| Compound | Symmetry | measured | Theory | Result |
|---|---|---|---|---|
| delafossite LuAgO2 | - | - | r2SCAN | magnetic moment 0.0 μB per atom |
| Sc2SiI2 | R-3m | - | HSE06 | computed band gap 0.3 eV |
| cubic TmCu4Ag(311) surface | F-43m | - | r2SCAN | surface energy 1.6 J/m² |
| ErCu2Ga2 | P4/nmm | - | r2SCAN | modulus of rigidity 37 GPa; E-modulus 100 GPa |
| baddeleyite-type tantalum oxynitride(11-1) surface | - | - | r²SCAN+rVV10 | surface energy 1.7 J/m² |
| orthorhombic HfGeTe4 | Cmc2_1 | - | phonons at Γ and the response to a field (r²SCAN+rVV10) | static relative permittivity supplied to AMSET 16.5; effective phonon energy for polar optical scattering 15 meV |
| orthorhombic Ba2SrO3 | Immm | - | the Bethe-Salpeter equation (on r²SCAN's bands) | energy spacing from the lowest singlet exciton (S1) to the first nondark one 148 meV |
| orthorhombic Sr2Ta2O7 (strontium pyrotantalate) | Cmcm | band gap 4.6 eV | r²SCANh | computed band gap 4.3 eV |